Computed values

| crystal | space group | system | theory | remark | result | lab value |
|---|---|---|---|---|---|---|
| Sr3FeRuO8 | R3m | - | DFT-LDA | - | total magnetic moment per atom 0.3 Bohr magnetons per atom | - |
| Sc3Ni2Cu | P-3m1 | -0.8% biaxial strain in the (0001) plane | r2SCAN meta-GGA | - | lattice constant a 4.454 angstrom; cell parameter along the c axis 11.09 angstrom; density ρ 5.505 g/cm³; mean nearest-neighbour distance 2.724 angstrom; shortest Cu nearest-neighbour distance 2.729 angstrom; first-shell Cu bond distance (max.) 2.810 angstrom | - |
| trirutile Ta2VO6 | - | +1% equibiaxial strain in (100) | r²SCANh | not the ground state | calculated bandgap 1.1 eV | - |
| Cu2Cr3TaS8 | R-3m | - | SevenNet-0 (machine-learned potential) | not the ground state | Hill-averaged shear modulus GH 33.05 GPa; Young's modulus (Voigt–Reuss–Hill average) 88.46 GPa; second-order elastic constant C11 142.2 GPa; second-order elastic constant C12 73.61 GPa; second-order elastic constant C13 64.21 GPa; second-order elastic constant C33 133.1 GPa | - |
| Fe7SnAl4 | P-3m1 | - | OFR2 | - | DOS near EF (about ±0.4 eV) 0.726 states/eV per atom; near-EF spin polarization -24.57 %; largest local spin magnetic moment μ_spin 2.313 μB | - |
| MoRu2Ni | P4/mmm | -0.8% uniaxial strain along [100] | AM05 | - | volume 13 A^3/atom | - |
| AlNbO4 | P2/c | - | DFT (PBEsol) | - | compression modulus 211 GPa | - |
| LiHgPS4 | I-4 | - | BEEF-vdW | - | volume 24 A^3/atom | - |
| Cr2TaMoC4 | Pmm2 | Pmm2 order with 22% unlike pairs | TM | - | DOS near EF (about ±0.4 eV) 0.506 states/eV per atom | - |
| BeHg2SSe2 | Imm2 | - | DFT (PBEsol) | - | Hill-averaged shear modulus GH 18.51 GPa; Young's modulus (Voigt–Reuss–Hill average) 50.50 GPa; Poisson's ratio (Hill) 0.364; longitudinal wave speed cL in a polycrystal 3.485 km/s; vt (polycrystal) 1.609 km/s; Debye temperature from elastic wave velocities 189.1 K | - |
| SiSb4Se7 | P-3m1 | - | BEEF-vdW | - | second-order elastic constant C13 5.93 GPa; second-order elastic constant C33 11.61 GPa; second-order elastic constant C44 5.65 GPa; Poisson's ratio (Hill) 0.214 | - |
| HfCuGeSi | P4/nmm | - | HSE06 hybrid DFT | - | DOS near EF (about ±0.2 eV) 0.282 states/eV per atom | - |
| Cu2CdGeS2Te2 | Fmm2 | - | r2SCAN meta-GGA | doubtful: the gap is so narrow that the bands may be inverted | hole effective mass mh* harmonically averaged over directions 0.210 mₑ | - |
| AlB2-type MnB2 | - | - | HSE12s | not the ground state | DOS near EF (about ±0.2 eV) 0.274 states/eV per atom; near-EF spin polarization 32.17 %; largest local spin magnetic moment μ_spin 3.953 μB | ordered moment = 2.6 μB (for Mn, by neutron diffraction) |
| CsYO2 | P63/mmc | under an applied pressure of 10 GPa | r2SCAN meta-GGA | - | second-order elastic constant C33 210.1 GPa; second-order elastic constant C44 38.51 GPa; Poisson's ratio (Hill) 0.306; longitudinal wave speed cL in a polycrystal 5.772 km/s; vt (polycrystal) 3.051 km/s; Debye temperature from elastic wave velocities 396.0 K | - |
| Hf4AuCu2Ga | R-3m | - | HSEsol | - | DOS near EF (about ±0.2 eV) 0.604 states/eV per atom | - |
| LiHS | Pmc21 | - | DFT (PBEsol) | - | formation energy per atom -0.8 eV per atom | LiHS (phase not stated): formation enthalpy = -254.4 kJ/mol, or -0.8789 eV/atom |
| Ba6InAu | I4/mmm | - | DFT (PBEsol) | - | formation energy per atom -0.3 eV per atom | - |
| Ni5Ag2Sb | I4/mmm | - | DFT (PBEsol) | - | compression modulus 176 GPa | - |
| CeAg3Sb2 | P-3m1 | - | PBEsol+SOC | - | largest local spin magnetic moment μ_spin 0.806 μB; maximum absolute local orbital moment 0.870 μB | - |
| Cs4Au2PBi | Amm2 | - | optB88-vdW | - | calculated bandgap 1.0 eV | - |
| Mg5ZnS4Te2 | P3m1 | - | DFT (PBEsol) | - | second-order elastic constant C33 77.59 GPa; second-order elastic constant C44 9.90 GPa; Poisson's ratio (Hill) 0.373; longitudinal wave speed cL in a polycrystal 4.662 km/s; vt (polycrystal) 2.099 km/s; Debye temperature from elastic wave velocities 240.6 K | - |
| Ta | Cccm | - | OFR2 | - | DOS near EF (about ±0.2 eV) 0.822 states/eV per atom | - |
| Co2AlSi2 | P-3m1 | +1.12% shear strain between [1-100] and [11-20] | MS-B86bl | - | DOS near EF (about ±0.2 eV) 0.290 states/eV per atom | - |
| Co2NiGa | P4/mmm | - | GAM | - | lowest q = 0 optical phonon frequency ν_opt (minus sign if imaginary) 185.5 cm^-1 | - |
| Cd5Mg2Se7 | R3m | - | DFT (PBEsol) | - | calculated bandgap 0.8 eV | - |
| FeCo2Pd | P3m1 | - | DFT (PBEsol) | - | lowest q = 0 optical phonon frequency ν_opt (minus sign if imaginary) 49.96 cm^-1 | - |
| SrMgAg2In2 | P-3m1 | - | r²SCAN+SOC | - | DOS near EF (about ±0.2 eV) 0.394 states/eV per atom | - |
| Sc5CuSe6S2 | R3m | +1% equibiaxial strain in (0001) | HSE06 hybrid DFT | - | calculated direct band gap 1.961 eV; energy difference ΔE with respect to the unstrained lattice 1.400 meV/atom; average in-plane normal stress (+ tensile, − compressive) 1.015 GPa | - |
| SnO | Pmn21 | +3.6% shear strain between [001] and [010] | r2SCAN meta-GGA | doubtful: the differences between the cells may be largely numerical noise or rounding | effective mass of electrons 0.35 mₑ | - |
| SbGaO3 | Pnma | - | HSE06+BSE | - | reflectance at 589 nm 20.92 %; refractive index at 589 nm 2.686 | - |
| MgBeMn2Te4 | Cm | +3% uniaxial strain along [010] | DFT (PBEsol) | - | first-shell Mg bond distance (max.) 2.795 angstrom; average strain perpendicular to the loading direction -0.993 % | - |